PET-OMat-S (machine-learned potential) predicts that Mg10InPb (space group P-62m) (remark: without LO-TO splitting) has a highest Γ-point phonon frequency of 219 cm⁻¹.
DFT-PBE predicts that CuPt-ordered GaInAs2 (space group R3m) (+0.8% biaxial strain in the (0001) plane) (remark: without LO-TO splitting) has a highest Γ-point phonon frequency of 233 cm⁻¹.
DFT (LDA) gives GeBiSbS4 (space group I-4m2) (remark: without LO-TO splitting) a highest Γ-point phonon frequency of 234 cm⁻¹.
Stillinger-Weber (force field) predicts that Cd4SSeTe2 (space group Pm) (remark: without LO-TO splitting) has a highest Γ-point phonon frequency of 339 cm⁻¹.
LAK predicts that wurtzite BAs (space group P63mc) (remark: without LO-TO splitting) has a highest Γ-point phonon frequency of 708 cm⁻¹. Experimentally, BAs (zinc blende, F-43m) has a highest zone-centre phonon of 697.7 cm⁻¹ (single crystal, Raman spectroscopy).
DFT-PBE gives CuGaSiO4 (space group Cc) (remark: without LO-TO splitting) a highest Γ-point phonon frequency of 952 cm⁻¹.
DFT (LDA) gives SnSi7 (space group R3) (remark: without LO-TO splitting) a highest Γ-point phonon frequency of 475 cm⁻¹.
GFN1-xTB (tight binding) gives Ge3Si (space group R3m) (-2% biaxial strain in the (10-10) plane) (remark: without LO-TO splitting) a highest Γ-point phonon frequency of 338 cm⁻¹.
DFT-PBE predicts that rock salt ZnO (space group Fm-3m) (+2% biaxial strain in the (111) plane) (remark: without LO-TO splitting) has a highest Γ-point phonon frequency of 188 cm⁻¹. Measurements on ZnO (P63mc) find a highest zone-centre phonon of 552 cm⁻¹ (the silent B1 mode, at 10 K, by inelastic neutron scattering, on a single crystal).
DFT (r2SCAN) gives ScAlN2 (space group R-3m) (+1% uniaxial strain along [11-20]) (remark: without LO-TO splitting) a highest Γ-point phonon frequency of 698 cm⁻¹.
DFT-PBE gives AlGa2P2Sb (space group P3m1) (remark: without LO-TO splitting) a highest Γ-point phonon frequency of 409 cm⁻¹.
DFT-PBEsol predicts that SiGeO4 (space group Cmmm) (-0.75% biaxial strain in the (001) plane) (remark: without LO-TO splitting) has a highest Γ-point phonon frequency of 887 cm⁻¹.